orthorhombic In₂AlAsSb₂ (Imm2, #44) was studied in DFT (LDA) (remark: doubtful: the gap is so narrow that the bands may be crossed or inverted), where its calculated energy gap equals 0.1 eV.
Within LAK, tetragonal YSc₂AlN₄ (I4/mmm, #139) (+3% strain applied along the [100] axis) is found to have a calculated energy gap of 0.9 eV.
trigonal LuInGa₂O₆ (P-3m1, #164) ((0001) biaxial strain, ε∥ = -3%, ε⊥ = 0) was studied in WC, where its calculated energy gap equals 2.0 eV.
θ-Al₂O₃ (sheared by +1.12% between the [001] and [010] axes) was studied in revTPSS, where its calculated energy gap equals 4.5 eV. Experimentally, unstrained Al2O3 (θ, C2/m) has a band gap of 7.4 eV.
A 2D sheet of GeBi₂STe₃ was studied in HSE06@PBE, where its calculated energy gap equals 0.7 eV.
A 2D sheet of NaNbCl₆ was studied in HSE06@PBE, where its calculated energy gap equals 4.0 eV.
Within DFT (LDA), orthorhombic Co₂Ni₂As₃P (Pmm2, #25) is found to have a calculated energy gap of 0.0 eV.
hexagonal WMoSe₄ (P-6m2, #187) (+1.2% (0001) biaxial strain) was studied in hybrid DFT (HSE06), where its calculated energy gap equals 1.2 eV. In the lab, Mo0.5W0.5Se2 (monolayer, P63/mmc) shows an optical gap of 1.57 eV (monolayer, 300 K, photoluminescence).
Within DFT (LDA), galena (PbS) (remark: doubtful: the gap is so narrow that the bands may be crossed or inverted) is found to have a calculated energy gap of 0.1 eV. Experiment gives PbS (Fm-3m) a band gap of 0.42 eV (NaCl type, 300 K, direct).
Within DFT (PBEsol), a 2D sheet of Hf₂Sn₂TeS₃Se₄ (remark: doubtful: the gap is so narrow that the bands may be crossed or inverted) is found to have a calculated energy gap of 0.1 eV.
rhombohedral GeSb₂Te₄ (R-3m, #166) ((0001) biaxial strain, ε∥ = +1%, ε⊥ = 0) was studied in DFT (PBEsol), where its calculated energy gap equals 0.0 eV.
Within revTPSS, tetragonal Ba₂ScNbO₆ (P4/mmm, #123) (+2% strain applied along the [110] axis) is found to have a calculated energy gap of 0.5 eV.